FeCo6Ga5 (Cmmm, #65)
functional: r2SCAN
maximum atomic magnetic moment μ_max: 3.06 Bohr magnetons
saturation magnetic polarisation Js: 0.00 T
magnitude of the spin polarization at the Fermi level: 0.00 %
energy of the lowest non-ferromagnetic order relative to the ferromagnetic state: -15 meV per magnetic atom

V2WO6 (P-31m, #162)
functional: r²SCAN+U
remark: the magnetic order is undecided
maximum atomic magnetic moment μ_max: 1.44 Bohr magnetons
saturation magnetic polarisation Js: 0.00 T
measured: V2WO6 (P42/mnm): ordered moment = 0.9 μB (for V, neutron powder diffraction)

Cu2PaTe3 (Cmcm, #63)
functional: vdW-DF-cx
remark: the magnetic order is undecided
maximum atomic magnetic moment μ_max: 0.86 Bohr magnetons
saturation magnetic polarisation Js: 0.08 T
magnitude of the spin polarization at the Fermi level: 87 %
energy of the lowest non-ferromagnetic order relative to the ferromagnetic state: 4 meV per magnetic atom

Tm9Cr3Sb4O28 (P2, #3)
functional: r²SCAN+U
remark: 4f moments left out; the magnetic order is undecided
maximum atomic magnetic moment μ_max: 2.43 Bohr magnetons
saturation magnetic polarisation Js: 0.20 T
energy of the lowest non-ferromagnetic order relative to the ferromagnetic state: 0.0 meV per magnetic atom